Computed values

Calculations on NaTi$_{2}$BiO$_{6}$ (R3) with TM yield a calculated band gap of 2.61 eV. Experiment gives Bi0.5Na0.5TiO3 (rhombohedral perovskite, R3c) a band gap of 3.3 eV. Calculations on pyrite platinum pernitride ((001) biaxial strain, ε = +1.6%) with GW (G0W0@r2SCAN) yield a calculated band gap of 1.82 eV. Calculations on TiCr$_{5}$ (C2/m) with BLYP yield a calculated band gap of 0.00 eV. Calculations on ZnAlInTiO$_{6}$ (R3) with GW (G0W0@PBE) yield a calculated band gap of 4.70 eV. With HSE12, we obtain for AgCuZnSiSe$_{4}$ (I$\bar{4}$) (under biaxial strain of +1% in the (100) plane, other dimensions fixed) a calculated band gap of 1.75 eV. Calculations on SrAl$_{2}$Se$_{4}$ (Cccm) with DFT-LDA yield a calculated band gap of 2.94 eV. With r2SCAN+D4, we obtain for ZnGa$_{2}$SiAs$_{4}$ (I$\bar{4}$2m) ((100) biaxial strain, ε = -2%) a calculated band gap of 1.24 eV. With DFT-LDA, we obtain for Hg$_{2}$Ge$_{2}$Bi$_{3}$As (C2) a calculated band gap of 0.00 eV. Calculations on CaGa2P2O7 (R32) with PBEsol+D3(BJ) yield a calculated band gap of 3.49 eV. Calculations on TiCrNiAl (F$\bar{4}$3m) with AM05 yield a calculated band gap of 0.00 eV. Calculations on In$_{2}$GaAl$_{2}$Sb$_{5}$ (R3m) (at 2 GPa) with GAM yield a calculated band gap of 0.00 eV. With GGA-PBEsol, we obtain for PdNiGeSi (Pmc2$_{1}$) a calculated band gap of 0.00 eV. With HSE, we obtain for Ti2Ru3Al (P4/mmm) (+1.2% biaxial strain in the (001) plane) a calculated band gap of 0.00 eV. Calculations on Y2In2Se5S (Cm) (-3% uniaxial strain along [001]) with rVV10 yield a calculated band gap of 0.30 eV. With PBE0, we obtain for Ru$_{3}$As$_{7}$P$_{5}$ (P1) (+2% [010] uniaxial strain) a calculated band gap of 2.01 eV. Calculations on Cs$_{2}$NaInI$_{4}$ (P2/m) (under biaxial strain of +3% in the (001) plane, other dimensions fixed) with HSE yield a calculated band gap of 3.52 eV. Calculations on In2Al3As4Sb (Cm) with HSE yield a calculated band gap of 1.45 eV. Calculations on ZrAgIn (Cmcm) with optB88-vdW yield a calculated band gap of 0.00 eV. With QSGW, we obtain for 1T-hafnium disulfide (P$\bar{3}$m1) (uniaxial strain ∥ [11$\bar{2}$0]: -4.5%, transverse dimensions constant) a calculated band gap of 1.70 eV. In experiments on HfS2 (P-3m1), the band gap is 1.96 eV (n-type). With HSEsol, we obtain for MnAlSn (Pnma) a calculated band gap of 1.80 eV. Calculations on WRuNi$_{2}$ (P4/mmm) with DFT-LDA yield a calculated band gap of 0.00 eV. With r²SCAN, we obtain for Ce$_{6}$IrO$_{12}$ (R$\bar{3}$) a calculated band gap of 0.00 eV. Calculations on RbNa$_{2}$CuO$_{2}$ (I4/mmm) (keeping the CsNa$_{2}$CuO$_{2}$ lattice) with r²SCAN yield a calculated band gap of 1.97 eV. With HSE, we obtain for LiTa$_{2}$NbO$_{8}$ (C2) a calculated band gap of 4.79 eV.